Relaxed structures from a DFT study of Bi on S's site in CdS (F-43m)

They can include metastable forms and reference structures, such as a clean host or a free molecule. Learned potentials proposed many of the starting structures, and made any amorphous part.

A periodic cell (BiCd64S63, charge -1), relaxed in r2SCAN:
128
Lattice="-11.755 0 11.755 0 11.755 11.755 -11.755 11.755 0" pbc="T T T"
Cd -5.876 2.939 2.939
Cd -8.82 5.885 2.938
Cd -2.98 5.924 2.948
Cd -11.753 8.842 2.934
Cd -14.673 11.762 2.935
Cd -5.845 8.791 2.95
Cd -8.721 11.661 3.032
Cd -0.118 3.058 3.057
S -4.42 4.419 4.41
S -7.344 7.343 4.41
S -10.288 10.224 4.476
S -13.302 13.228 4.487
Cd -8.816 2.943 5.883
Cd -2.981 2.966 5.915
Cd -5.878 5.888 5.875
Cd -0.017 5.92 5.911
Cd -14.693 8.818 5.877
Cd -8.804 8.79 5.908
Cd -11.754 11.764 5.862
Cd -5.849 11.751 5.908
S -7.341 4.42 7.334
S -10.309 7.354 7.342
S -4.409 7.353 7.346
S -13.225 10.289 7.349
S -16.165 13.206 7.346
S -10.287 13.229 7.348
S -7.346 10.288 7.354
S -13.229 16.171 7.357
Cd -11.749 2.937 8.84
Cd -5.84 2.963 8.777
Cd -14.693 5.877 8.821
Cd -8.805 5.924 8.775
Cd -2.938 5.887 8.813
Cd -17.632 8.815 8.819
Cd -11.767 8.825 8.82
Cd -5.88 8.824 8.811
Cd -0.019 8.785 8.778
Cd -14.693 11.75 8.819
Cd -20.569 11.761 8.834
Cd -8.82 11.762 8.815
Cd -2.979 11.75 8.78
Cd -11.755 14.697 8.815
Cd -5.887 14.708 8.824
Cd -8.81 17.63 8.822
S -10.284 4.489 10.209
S -19.025 13.229 10.209
S -13.222 7.349 10.288
S -7.342 7.362 10.278
S -16.163 10.289 10.285
S -10.285 10.288 10.288
S -4.422 10.286 10.281
S -13.224 13.226 10.288
S -7.351 13.225 10.291
S -16.149 16.172 10.28
S -10.29 16.163 10.291
S -13.228 19.095 10.283
Cd -8.697 3.064 11.642
Cd -0.1 11.647 11.646
Cd -5.837 5.923 11.733
Cd -14.688 8.827 11.742
Cd -2.977 8.787 11.736
Cd -5.883 17.629 11.748
Cd -14.673 2.937 11.758
Cd -11.751 5.861 11.759
Cd -20.575 8.835 11.754
Cd -8.817 8.816 11.757
Cd -17.654 11.763 11.755
Cd -11.756 11.758 11.756
Cd -5.877 11.76 11.76
Cd -14.698 14.695 11.758
Cd -8.82 14.696 11.759
Cd -11.756 17.639 11.76
S -13.301 4.487 13.224
S -10.285 7.348 13.226
S -16.167 7.355 13.199
S -19.035 10.219 13.22
S -13.224 10.289 13.227
S -7.35 10.289 13.226
S -16.167 13.227 13.224
S -10.289 13.225 13.229
S -4.407 13.226 13.226
Bi -22.047 13.255 13.216
S -19.022 16.245 13.224
S -13.225 16.163 13.226
S -7.35 16.162 13.229
S -16.163 19.108 13.245
S -10.287 19.105 13.225
S -13.296 21.972 13.222
Cd -11.753 8.817 14.694
Cd -5.883 8.825 14.707
Cd -14.699 11.763 14.692
Cd -8.819 11.757 14.697
Cd -17.653 14.698 14.69
Cd -11.758 14.698 14.698
Cd -20.572 17.617 14.69
Cd -14.692 17.635 14.705
S -13.233 7.361 16.168
S -16.158 10.287 16.167
S -10.287 10.286 16.167
S -19.039 13.229 16.227
S -13.225 13.225 16.165
S -7.349 13.225 16.164
S -22.039 16.24 16.237
S -16.162 16.165 16.163
S -10.285 16.164 16.164
S -19.102 19.102 16.164
S -13.224 19.103 16.162
S -16.162 22.042 16.162
Cd -14.697 8.825 17.632
Cd -11.754 11.76 17.638
Cd -20.576 14.696 17.615
Cd -14.694 14.708 17.631
Cd -17.634 17.632 17.635
Cd -11.768 17.632 17.629
Cd -20.561 20.573 17.631
Cd -17.636 23.499 17.628
S -13.233 10.285 19.094
S -16.17 13.25 19.103
S -10.283 13.226 19.105
S -19.105 16.164 19.105
S -13.222 16.161 19.104
S -22.021 19.102 19.104
S -16.161 19.1 19.104
S -19.1 22.039 19.102
S -13.294 13.223 21.971
S -16.165 16.161 22.044
S -19.103 19.098 22.041
S -22.037 21.967 21.964

A periodic cell (BiCd27S26, charge +3), relaxed in r2SCAN with forces of up to 0.12 eV/Å left:
54
Lattice="-8.8163 0 8.8163 0 8.8163 8.8163 -8.8163 8.8163 0" pbc="T T T"
Cd -5.869 5.837 0.11
Cd -5.876 2.928 2.99
Cd -8.751 5.846 3.011
Cd -3.131 6.022 2.976
Cd -0.771 3.388 3.211
S -7.363 7.489 4.331
S -10.323 10.204 4.397
S -4.407 4.393 4.46
Cd -5.869 6.049 5.732
Cd -11.748 5.88 5.941
Cd -8.792 8.832 5.936
Cd -11.823 11.635 5.873
Cd -5.777 11.664 6.036
Cd -8.957 14.636 6.002
Cd -2.765 8.719 6.094
S -7.499 4.652 7.138
S -10.339 7.423 7.348
S -4.395 7.254 7.428
S -13.304 10.204 7.375
S -7.335 10.249 7.406
S -10.312 13.041 7.388
Cd -5.689 3.391 8.078
Cd -0.288 8.372 8.605
Cd -8.864 5.998 8.818
Cd -3.021 11.726 8.827
Cd -11.742 14.583 8.79
Cd -11.752 8.831 8.894
Cd -5.871 8.788 8.86
Cd -8.758 11.693 8.921
S -10.516 4.62 10.186
S -7.348 7.313 10.32
S -13.347 7.47 10.31
S -10.268 10.241 10.343
S -4.43 10.267 10.318
S -13.399 12.895 10.399
S -7.339 13.197 10.351
S -10.374 16.004 10.369
Bi -15.587 11.402 10.864
Cd -5.88 5.947 11.78
Cd -8.81 8.778 11.801
Cd -3.035 8.771 11.75
Cd -11.619 11.666 11.907
Cd -14.477 8.947 12.007
S -16.079 12.873 13.037
S -7.369 10.266 13.25
S -10.261 7.25 13.265
S -10.282 13.267 13.273
S -13.24 16.108 13.27
S -12.958 10.264 13.528
Cd -5.947 8.77 14.655
Cd -8.851 11.729 14.665
S -16.146 16.017 16.144
S -13.236 13.261 16.213
S -10.154 10.309 16.342

A periodic cell (BiCd64S63, charge +3), relaxed in r2SCAN:
128
Lattice="-11.755 0 11.755 0 11.755 11.755 -11.755 11.755 0" pbc="T T T"
Cd -8.805 8.809 0.074
Cd -3.185 6.063 2.92
Cd -8.817 5.877 2.955
Cd -11.697 8.811 2.965
Cd -5.955 8.901 2.979
Cd -0.826 3.474 3.295
S -10.264 10.387 4.349
S -4.427 4.419 4.401
S -7.353 7.354 4.415
S -13.296 13.185 4.42
Cd -8.789 8.91 5.804
Cd -3.06 2.902 5.904
Cd -5.89 5.894 5.881
Cd -2.928 8.781 5.915
Cd -11.72 11.763 5.903
Cd -8.703 14.594 6.006
Cd -0.223 6.005 6.058
Cd -5.705 11.644 6.062
S -10.355 7.493 7.211
S -7.367 4.419 7.347
S -13.255 10.333 7.308
S -16.214 13.152 7.319
S -13.251 16.065 7.348
S -4.393 7.298 7.375
S -7.327 10.238 7.399
S -10.28 13.21 7.383
Cd -8.841 6.082 8.573
Cd -5.873 2.897 8.722
Cd -14.721 5.929 8.805
Cd -5.85 8.779 8.845
Cd -11.79 8.883 8.787
Cd -8.796 11.732 8.845
Cd -2.915 11.734 8.85
Cd -14.699 11.762 8.823
Cd -5.893 14.701 8.828
Cd -14.707 17.568 8.841
Cd -11.748 20.486 8.795
Cd -11.729 14.669 8.87
Cd -8.821 17.618 8.876
S -10.413 4.651 10.049
S -19.118 13.182 10.242
S -7.4 7.308 10.286
S -13.27 7.428 10.253
S -16.217 10.335 10.27
S -10.301 10.283 10.285
S -4.387 10.252 10.318
S -13.232 13.214 10.289
S -7.353 13.228 10.291
S -16.192 16.063 10.29
S -10.293 16.157 10.311
S -13.238 19.054 10.289
Cd -8.486 3.484 10.922
Cd -0.355 11.381 11.422
Cd -5.762 5.964 11.594
Cd -11.796 6.01 11.726
Cd -14.736 8.885 11.732
Cd -8.831 8.852 11.747
Cd -5.903 11.739 11.735
Cd -3.069 14.71 11.718
Cd -5.938 17.658 11.748
Cd -17.618 11.765 11.807
Cd -11.756 11.757 11.765
Cd -14.65 14.669 11.793
Cd -8.818 14.688 11.775
Cd -11.749 17.62 11.778
Cd -14.739 20.475 11.781
S -13.454 4.631 13.114
S -10.296 7.36 13.225
S -16.301 7.485 13.169
S -13.233 10.281 13.222
S -7.366 10.284 13.221
S -16.132 13.206 13.245
S -10.299 13.226 13.225
S -4.46 13.238 13.214
S -13.214 16.157 13.235
S -7.365 16.178 13.227
S -10.288 19.091 13.239
S -19.165 10.377 13.259
S -19.302 15.85 13.302
S -16.225 19.025 13.263
S -13.272 21.986 13.266
Bi -21.505 14.394 13.736
Cd -8.828 5.984 14.686
Cd -5.927 8.818 14.682
Cd -11.772 8.851 14.694
Cd -14.67 11.729 14.727
Cd -3.043 11.748 14.658
Cd -8.838 11.767 14.683
Cd -11.746 14.688 14.706
Cd -5.926 14.713 14.695
Cd -14.649 17.62 14.706
Cd -20.419 11.904 14.848
Cd -17.503 14.597 14.82
S -21.955 15.829 15.936
S -13.242 7.309 16.12
S -13.236 19.145 16.137
S -16.2 22.015 16.137
S -16.122 10.24 16.193
S -10.301 10.285 16.156
S -13.23 13.23 16.171
S -7.373 13.23 16.153
S -16.15 16.204 16.178
S -10.297 16.177 16.163
S -19.11 19.067 16.171
S -18.876 13.189 16.394
Cd -8.844 8.817 17.596
Cd -11.785 11.742 17.618
Cd -5.943 11.714 17.581
Cd -14.693 14.699 17.632
Cd -8.828 14.713 17.602
Cd -11.778 17.657 17.587
Cd -14.706 20.587 17.62
Cd -17.613 17.642 17.67
S -13.205 10.253 19.131
S -10.309 13.237 19.066
S -19.108 16.2 19.125
S -13.264 16.226 19.07
S -22.02 19.034 19.064
S -16.184 19.151 19.099
S -19.145 22.015 19.079
S -16.09 13.252 19.19
Cd -8.871 11.743 20.485
Cd -11.805 14.714 20.453
Cd -17.662 20.591 20.575
S -16.21 16.224 22.018
S -19.145 19.144 22.043
S -22.018 21.988 22.017
S -13.205 13.298 22.071

A periodic cell (BiCd64S63, charge +3), relaxed in r2SCAN:
128
Lattice="-11.755 0 11.755 0 11.755 11.755 -11.755 11.755 0" pbc="T T T"
Cd -8.819 8.8 0.06
Bi -11.448 12.634 1.924
Cd -8.788 5.84 2.968
Cd -5.948 8.867 2.966
Cd -11.654 8.676 3.063
Cd -8.955 11.604 3.059
Cd -0.484 3.737 3.306
S -12.844 13.109 4.117
S -4.375 4.413 4.359
S -7.309 7.297 4.432
S -10.235 10.058 4.613
Cd -5.872 0.03 5.848
Cd -5.987 11.722 5.805
Cd -8.805 2.96 5.872
Cd -11.757 5.874 5.881
Cd -5.854 5.859 5.91
Cd -14.69 8.8 5.914
Cd -2.959 8.83 5.878
Cd -8.803 14.654 5.903
Cd -11.634 11.642 5.975
Cd -3.105 3.192 6.099
Cd -8.71 8.645 6.051
S -16.106 13.203 7.329
S -7.321 4.378 7.384
S -10.31 7.266 7.431
S -4.368 7.321 7.374
S -13.241 10.296 7.355
S -7.31 10.257 7.405
S -10.267 13.213 7.371
S -13.127 16.19 7.355
Cd -17.643 8.844 8.821
Cd -11.756 8.83 8.819
Cd -8.796 11.738 8.846
Cd -17.568 14.681 8.823
Cd -8.81 17.635 8.825
Cd -8.804 5.842 8.854
Cd -5.848 8.776 8.853
Cd -14.664 11.753 8.866
Cd -11.72 14.661 8.864
Cd -14.633 17.65 8.856
S -10.36 4.375 10.319
S -7.327 7.312 10.321
S -13.268 7.383 10.259
S -16.194 10.322 10.284
S -10.287 10.282 10.289
S -4.371 10.325 10.286
S -19.07 13.199 10.287
S -13.213 13.227 10.309
S -7.339 13.236 10.281
S -16.124 16.172 10.3
S -10.268 16.165 10.286
S -13.125 19.129 10.301
Cd -8.444 3.303 11.439
Cd -2.979 8.742 11.633
Cd -11.761 5.997 11.719
Cd -8.799 8.835 11.74
Cd -14.706 8.868 11.737
Cd -5.908 11.762 11.742
Cd -3.06 14.733 11.735
Cd -5.939 17.668 11.727
Cd -17.615 11.74 11.824
Cd -11.741 11.75 11.772
Cd -14.677 14.685 11.783
Cd -8.812 14.689 11.762
Cd -11.723 17.584 11.792
Cd -17.532 17.692 11.786
S -13.404 4.595 13.119
S -10.295 7.385 13.216
S -16.278 7.458 13.162
S -13.237 10.297 13.225
S -7.342 10.298 13.222
S -16.162 13.23 13.242
S -10.283 13.232 13.225
S -4.411 13.219 13.221
S -13.217 16.155 13.24
S -7.336 16.162 13.216
S -10.262 19.063 13.245
S -19.175 10.334 13.253
S -19.048 16.221 13.272
S -16.079 19.174 13.262
S -12.919 22.195 13.275
Cd -8.797 5.988 14.672
Cd -14.847 6.088 14.662
Cd -11.767 8.856 14.695
Cd -5.867 8.871 14.69
Cd -3.024 11.748 14.673
Cd -14.692 11.759 14.707
Cd -8.824 11.771 14.686
Cd -17.638 14.642 14.723
Cd -11.745 14.685 14.707
Cd -5.907 14.692 14.685
Cd -14.683 17.594 14.71
S -19.214 13.196 16.092
S -16.21 16.177 16.138
S -19.065 19.144 16.147
S -13.234 7.354 16.156
S -16.18 10.289 16.165
S -10.289 10.305 16.16
S -13.238 13.238 16.169
S -7.347 13.234 16.16
S -21.979 16.245 16.198
S -10.289 16.163 16.177
S -13.259 19.083 16.184
S -16.119 22.054 16.177
Cd -8.762 8.886 17.592
Cd -11.771 11.768 17.612
Cd -14.718 14.725 17.589
Cd -17.636 17.651 17.628
Cd -11.709 6.006 17.67
S -16.321 13.296 18.959
S -13.236 10.303 19.113
S -10.3 13.245 19.084
S -19.137 16.193 19.065
S -13.286 16.203 19.072
S -16.199 19.125 19.102
S -21.958 19.158 19.088
S -19.074 22.089 19.094
Cd -14.916 11.778 20.323
Cd -11.705 8.815 20.499
Cd -8.806 11.808 20.503
Cd -17.687 14.735 20.549
Cd -11.777 14.749 20.457
Cd -14.735 17.662 20.563
S -13.491 13.365 21.786
S -16.229 16.206 22.011
S -19.146 19.154 22.026
S -22.001 22.065 22.025
Cd -12.291 11.471 22.654

A periodic cell (BiCd27S26, charge +5), relaxed in r2SCAN with forces of up to 0.16 eV/Å left:
54
Lattice="-8.8163 0 8.8163 0 8.8163 8.8163 -8.8163 8.8163 0" pbc="T T T"
Cd -2.767 5.755 3.043
Cd -0.422 3.215 3.189
Cd -4.907 7.571 4.167
S -10.34 10.15 4.277
S -4.561 4.561 4.373
S -7.431 7.441 4.39
Cd -2.967 2.925 5.637
Cd -11.796 5.939 5.869
Cd -6.373 5.713 5.953
Cd -2.758 8.738 6.007
Cd -8.885 8.903 5.953
Cd -5.925 11.918 6.147
S -13.134 10.118 7.048
S -4.559 7.265 7.136
S -10.318 13.116 7.214
S -7.608 4.22 7.447
S -10.34 7.374 7.353
S -7.367 10.297 7.364
Cd -5.558 3.096 8.058
Cd -2.807 5.999 8.427
Cd -0.361 8.531 8.46
Cd -8.878 6.005 8.838
Cd -5.895 8.818 8.753
Cd -11.665 8.973 8.775
Cd -8.785 11.826 8.803
Cd -3.142 11.804 8.801
Cd -14.782 6.136 8.903
S -10.372 4.433 10.194
S -7.238 7.241 10.223
S -4.48 10.27 10.239
S -7.346 13.327 10.232
S -10.396 16.065 10.207
S -10.161 10.269 10.267
S -13.545 8.029 10.402
S -13.596 12.402 10.419
Bi -14.799 10.253 11.344
Cd -8.662 8.775 11.641
Cd -3.083 8.752 11.646
Cd -5.922 11.804 11.638
Cd -14.729 14.5 11.658
Cd -8.822 14.712 11.705
Cd -11.468 11.717 11.777
S -7.329 10.304 13.124
S -13.264 15.978 13.052
S -10.236 7.383 13.179
S -16.174 13.093 13.204
S -10.293 13.297 13.233
S -13.239 10.318 13.35
Cd -5.89 8.718 14.406
Cd -8.883 11.664 14.514
Cd -17.607 14.647 14.663
S -16.181 16.228 16.049
S -10.371 10.398 16.168
S -13.283 13.45 16.273

A periodic cell (BiCd27S26, charge +5), relaxed in r2SCAN with forces of up to 0.22 eV/Å left:
54
Lattice="-8.8163 0 8.8163 0 8.8163 8.8163 -8.8163 8.8163 0" pbc="T T T"
Cd -5.787 2.919 2.903
Cd -8.685 5.716 2.978
Cd -5.556 8.525 3.2
Cd -1.381 3.958 4.024
S -10.202 10.245 4.233
S -4.135 4.291 4.395
S -7.242 7.212 4.461
Cd -5.423 6.039 5.69
Cd -8.734 8.833 5.796
Cd -8.733 2.895 6.028
Cd -11.738 11.297 6.027
S -10.293 7.376 7.182
S -7.286 10.291 7.21
S -10.244 13.087 7.186
S -4.247 7.287 7.444
S -13.317 10.04 7.404
S -7.495 4.018 8.141
Cd -0.261 8.344 8.519
Cd -3.208 11.72 8.628
Cd -5.848 8.863 8.718
Cd -8.711 11.711 8.748
Cd -13.984 12.003 8.65
Cd -5.899 14.514 8.723
Cd -8.813 6.221 8.759
Cd -11.606 8.778 8.819
Cd -11.548 14.606 8.855
S -13.327 7.361 10.086
S -10.407 4.452 10.157
S -4.384 10.245 10.249
S -10.215 10.292 10.226
Bi -8.429 2.842 10.317
S -7.309 7.461 10.264
S -7.282 13.134 10.264
S -10.158 16.062 10.404
S -12.999 13.256 10.458
Cd -5.855 5.966 11.63
Cd -11.921 6.172 11.709
Cd -2.963 8.758 11.679
Cd -8.715 8.966 11.755
Cd -11.49 11.733 11.846
S -16.381 12.978 12.565
S -10.253 7.385 13.16
S -13.132 10.29 13.185
S -13.208 16.111 13.164
S -7.283 10.395 13.275
S -10.115 13.182 13.371
Cd -14.824 11.74 14.416
Cd -5.914 8.742 14.515
Cd -11.748 14.655 14.606
Cd -8.872 5.964 14.705
Cd -11.706 8.864 14.754
S -13.337 13.177 15.911
S -16.089 16.064 16.067
S -10.231 10.274 16.307

A periodic cell (BiCd27S26, atomic moments summing to 0.7 μB), relaxed in r2SCAN:
54
Lattice="-8.8163 0 8.8163 0 8.8163 8.8163 -8.8163 8.8163 0" pbc="T T T"
Cd -2.934 0.009 2.928
Cd -5.883 2.951 2.937
Cd -2.936 5.874 2.962
Cd -5.764 8.655 3.068
S -4.397 4.383 4.419
S -10.267 10.293 4.393
S -7.371 7.275 4.467
Cd -5.886 0.008 5.883
Cd -5.85 5.876 5.881
Cd -0.025 5.874 5.878
Cd -8.808 8.824 5.877
Cd -2.939 8.798 5.878
Cd -11.756 11.727 5.878
Cd -5.861 11.732 5.883
S -7.396 4.46 7.294
S -10.305 7.369 7.334
S -10.297 13.199 7.34
S -4.411 7.338 7.357
S -13.24 10.293 7.368
S -7.352 10.284 7.352
Cd -5.78 3.186 8.714
Cd -0.117 8.654 8.686
Cd -8.829 5.924 8.806
Cd -2.94 5.875 8.798
Cd -11.76 8.824 8.832
Cd -5.881 8.829 8.818
Cd -2.939 11.733 8.806
Cd -8.815 11.769 8.821
S -10.334 4.455 10.241
S -13.174 7.281 10.271
S -7.345 7.348 10.289
Bi -16.165 10.226 10.286
S -10.281 10.283 10.285
S -4.411 10.283 10.292
S -7.347 13.223 10.288
S -13.171 13.27 10.338
S -10.333 16.097 10.309
Cd -5.861 5.926 11.771
Cd -8.814 8.828 11.755
Cd -11.754 11.731 11.773
Cd -8.826 14.681 11.766
Cd -8.909 3.186 11.862
S -10.278 7.337 13.221
S -7.341 10.282 13.226
S -10.292 13.203 13.234
S -13.2 16.186 13.247
S -13.188 10.263 13.264
S -16.107 13.276 13.285
Cd -8.831 11.733 14.695
Cd -11.754 14.684 14.698
S -10.322 10.263 16.129
S -16.135 16.089 16.111
S -13.216 13.203 16.163
Cd -14.682 14.681 17.629

A periodic cell (BiCd27S26, charge +5), relaxed in HSE06:
54
Lattice="-8.8163 0 8.8163 0 8.8163 8.8163 -8.8163 8.8163 0" pbc="T T T"
Cd -3.011 5.8 2.826
Cd -0.656 3.319 3.311
Cd -5.487 8.169 3.323
S -4.414 4.382 4.398
S -7.446 7.324 4.421
S -10.296 10.184 4.435
Cd -2.997 2.841 5.821
Cd -5.985 5.801 5.801
Cd -11.723 5.908 5.909
Cd -0.215 5.999 5.988
Cd -2.847 8.599 5.969
Cd -8.798 8.83 5.969
Cd -5.874 11.792 6.194
S -7.463 4.414 7.318
S -4.516 7.29 7.297
S -13.202 10.185 7.337
S -10.322 13.127 7.312
S -10.273 7.357 7.356
S -7.352 10.266 7.395
Cd -5.506 3.323 8.162
Cd -0.322 8.514 8.497
Cd -2.827 5.998 8.604
Cd -8.81 5.969 8.818
Cd -11.663 8.829 8.828
Cd -5.866 8.839 8.845
Cd -3.006 11.7 8.813
Cd -8.791 11.766 8.841
Cd -5.932 14.64 8.824
S -10.308 4.413 10.168
S -13.207 7.321 10.181
S -7.361 7.376 10.27
S -10.239 10.265 10.277
S -4.416 10.273 10.291
S -7.342 13.199 10.291
S -10.335 16.105 10.286
S -13.367 13.074 10.398
Bi -15.037 11.43 11.413
Cd -2.987 8.824 11.719
Cd -5.885 11.739 11.747
Cd -8.807 14.64 11.703
Cd -5.855 6.202 11.781
Cd -8.789 8.838 11.763
Cd -11.438 11.792 11.755
S -10.336 7.291 13.115
S -13.384 10.415 13.062
S -16.052 13.073 13.084
S -7.343 10.272 13.213
S -10.25 13.274 13.274
S -13.167 16.195 13.286
Cd -5.92 8.825 14.647
Cd -8.82 11.699 14.624
S -10.36 10.276 16.088
S -16.167 16.105 16.115
S -13.174 13.274 16.2

A periodic cell (BiCd27S26, charge +4, net moment 1 μB), relaxed in HSE06:
54
Lattice="-8.8163 0 8.8163 0 8.8163 8.8163 -8.8163 8.8163 0" pbc="T T T"
Cd -3.062 5.952 3.155
Cd -5.604 8.457 3.245
Cd -9.081 12.118 3.621
S -4.381 4.271 4.449
S -7.361 7.239 4.489
S -10.27 10.192 4.453
Cd -5.692 5.921 5.804
Cd -3.027 8.744 5.794
Cd -8.769 8.795 5.962
Cd -11.692 11.662 5.95
Cd -5.858 11.706 5.967
Cd -8.761 14.702 5.984
S -10.324 7.34 7.334
S -4.376 7.288 7.403
S -13.205 10.201 7.374
S -7.336 10.261 7.379
S -10.275 13.205 7.373
S -7.427 4.195 7.509
Cd -0.406 8.408 8.4
Cd -13.989 12.153 8.555
Cd -3.12 11.669 8.741
Cd -8.82 6.103 8.814
Cd -5.876 8.808 8.818
Cd -8.817 11.724 8.831
Cd -11.703 8.801 8.88
Cd -5.903 14.615 8.854
Cd -11.638 14.729 8.887
Bi -8.216 2.598 9.361
S -10.08 4.151 10.183
S -13.183 7.25 10.286
S -7.332 7.356 10.308
S -10.277 10.264 10.307
S -4.427 10.255 10.296
S -7.355 13.178 10.293
S -13.097 13.339 10.431
S -10.224 16.203 10.373
Cd -2.992 8.829 11.749
Cd -5.91 11.723 11.727
Cd -8.787 14.622 11.746
Cd -5.867 5.986 11.786
Cd -8.831 8.808 11.754
Cd -11.687 11.712 11.785
S -13.262 10.291 13.2
S -7.348 10.253 13.202
S -10.307 13.251 13.228
S -10.237 7.284 13.257
S -16.031 13.31 13.347
S -13.206 16.195 13.254
Cd -8.896 11.68 14.5
Cd -5.898 8.831 14.646
Cd -11.783 14.697 14.684
S -10.385 10.27 16.056
S -13.228 13.241 16.162
S -16.086 16.179 16.208

A periodic cell (BiCd27S26, charge +3), relaxed in HSE06:
54
Lattice="-8.8163 0 8.8163 0 8.8163 8.8163 -8.8163 8.8163 0" pbc="T T T"
Cd -8.869 8.748 0.182
Bi -7.795 9.738 2.714
Cd -5.051 8.519 3.505
S -10.008 10.209 4.046
S -7.448 7.502 4.114
S -4.431 4.453 4.245
Cd -5.837 5.908 5.776
Cd -3.09 3.155 5.894
Cd -8.844 8.844 5.981
Cd -5.88 11.786 5.964
S -7.399 4.529 7.199
S -13.2 10.305 7.244
S -4.425 7.34 7.274
S -10.33 7.381 7.313
S -7.349 10.279 7.334
S -10.276 13.209 7.284
Cd -5.646 3.287 8.402
Cd -3.06 5.767 8.749
Cd -8.789 6.008 8.773
Cd -5.874 8.812 8.785
Cd -11.719 8.909 8.796
Cd -8.835 11.739 8.791
Cd -2.974 11.748 8.792
Cd -5.926 14.687 8.813
S -10.285 4.488 10.193
S -13.248 7.43 10.232
S -4.423 10.285 10.239
S -7.369 13.198 10.238
S -10.452 15.995 10.222
S -7.34 7.379 10.275
S -10.285 10.302 10.289
S -13.321 13.142 10.312
Cd -11.738 5.968 11.631
Cd -3.022 8.744 11.617
Cd -8.943 14.568 11.622
Cd -5.859 5.976 11.733
Cd -8.826 8.827 11.748
Cd -5.938 11.71 11.681
Cd -11.713 11.779 11.748
Cd -9.163 3.778 12.218
S -10.293 7.343 13.224
S -7.368 10.292 13.198
S -10.301 13.239 13.245
S -13.211 16.205 13.225
S -16.061 13.43 13.407
S -12.973 10.401 13.505
Cd -5.926 8.826 14.632
Cd -8.846 11.73 14.641
Cd -11.793 14.705 14.674
Cd -8.802 6.075 14.848
Cd -11.52 8.818 14.906
S -13.215 13.271 16.202
S -10.136 10.329 16.321
S -16.133 16.294 16.275

A periodic cell (BiCd27S26, charge +2, net moment 3 μB), relaxed in HSE06:
54
Lattice="-8.8163 0 8.8163 0 8.8163 8.8163 -8.8163 8.8163 0" pbc="T T T"
Cd -5.874 2.94 2.939
Cd -0.33 3.269 3.267
Cd -5.554 8.5 3.256
S -4.404 4.408 4.408
S -7.384 7.326 4.424
S -10.308 10.245 4.434
Cd -2.936 2.961 5.877
Cd -11.752 5.883 5.877
Cd -5.867 5.891 5.872
Cd -8.806 8.829 5.931
Cd -5.886 11.75 5.93
S -7.378 4.429 7.319
S -10.284 7.338 7.344
S -4.399 7.344 7.343
S -13.196 10.245 7.321
S -10.28 13.223 7.348
S -7.343 10.278 7.363
Cd -5.542 3.272 8.485
Cd -0.321 8.494 8.491
Cd -8.806 5.929 8.823
Cd -2.931 5.888 8.807
Cd -11.698 8.83 8.821
Cd -5.876 8.816 8.818
Cd -8.813 11.754 8.817
Cd -2.99 11.75 8.824
Cd -5.886 14.641 8.823
S -10.311 4.429 10.249
S -13.205 7.324 10.242
S -7.344 7.352 10.286
Bi -16.166 10.318 10.278
S -10.267 10.278 10.287
S -4.419 10.28 10.287
S -13.192 13.245 10.323
S -7.343 13.201 10.286
S -10.298 16.139 10.328
Cd -5.884 5.93 11.747
Cd -2.991 8.828 11.748
Cd -11.698 11.75 11.745
Cd -8.802 14.641 11.745
Cd -11.758 5.891 11.761
Cd -8.813 8.816 11.754
S -10.287 7.343 13.229
S -13.203 10.325 13.242
S -7.344 10.279 13.21
S -10.285 13.224 13.228
S -13.218 16.153 13.228
S -16.125 13.242 13.251
Cd -5.883 8.828 14.638
Cd -8.803 11.751 14.641
Cd -8.823 5.886 14.694
Cd -11.754 8.825 14.692
S -10.301 10.325 16.144
S -16.12 16.138 16.144
S -13.218 13.223 16.159

A periodic cell (BiCd27S26, charge +1, net moment 2 μB), relaxed in HSE06:
54
Lattice="-8.8163 0 8.8163 0 8.8163 8.8163 -8.8163 8.8163 0" pbc="T T T"
Cd -5.892 5.885 0.026
Cd -8.786 5.885 2.92
Cd -2.961 5.873 2.941
Cd -0.264 3.206 3.195
Cd -5.662 8.746 3.163
S -4.399 4.373 4.412
S -7.335 7.33 4.424
S -10.296 10.235 4.427
Cd -11.752 5.891 5.877
Cd -5.867 5.873 5.853
Cd -2.939 8.733 5.872
Cd -8.783 8.804 5.905
Cd -11.749 11.742 5.881
Cd -5.858 11.752 5.924
Cd -8.81 14.683 5.9
S -7.385 4.429 7.306
S -10.285 7.351 7.349
S -13.205 10.237 7.332
S -10.28 13.193 7.35
S -4.406 7.298 7.359
S -7.335 10.274 7.356
Cd -5.627 3.207 8.544
Cd -0.236 8.733 8.566
Cd -8.812 5.917 8.818
Cd -11.73 8.806 8.849
Cd -5.867 8.809 8.808
Cd -8.805 11.742 8.824
Cd -2.985 11.758 8.799
Cd -11.727 14.684 8.822
S -10.318 4.425 10.247
S -13.213 7.335 10.298
S -7.344 7.349 10.285
Bi -16.158 10.237 10.287
S -10.275 10.275 10.294
S -4.41 10.276 10.278
S -13.195 13.23 10.319
S -7.342 13.207 10.287
S -10.283 16.154 10.279
Cd -5.882 5.913 11.748
Cd -2.962 8.808 11.726
Cd -5.88 11.744 11.748
Cd -8.821 8.81 11.761
Cd -11.709 11.752 11.771
S -10.27 7.298 13.22
S -7.351 10.276 13.217
S -10.275 13.262 13.207
S -13.221 16.161 13.22
S -13.127 10.326 13.32
S -16.123 13.231 13.254
Cd -8.83 11.76 14.64
Cd -5.9 8.808 14.663
S -10.382 10.335 16.06
S -13.235 13.262 16.173
S -16.162 16.15 16.155
